We ran MACE-MPA-0 (machine-learned potential) on cubic barium zirconium oxide and found that its volume per atom is 15.4 A^3/atom. Measurements on it find a volume of 14.73 Å³/atom (diffraction). When CdHg4Se3STe (space group C2221) (+1% biaxial strain in the (010) plane) is calculated with HSEsol, the volume per atom is 28.7 A^3/atom.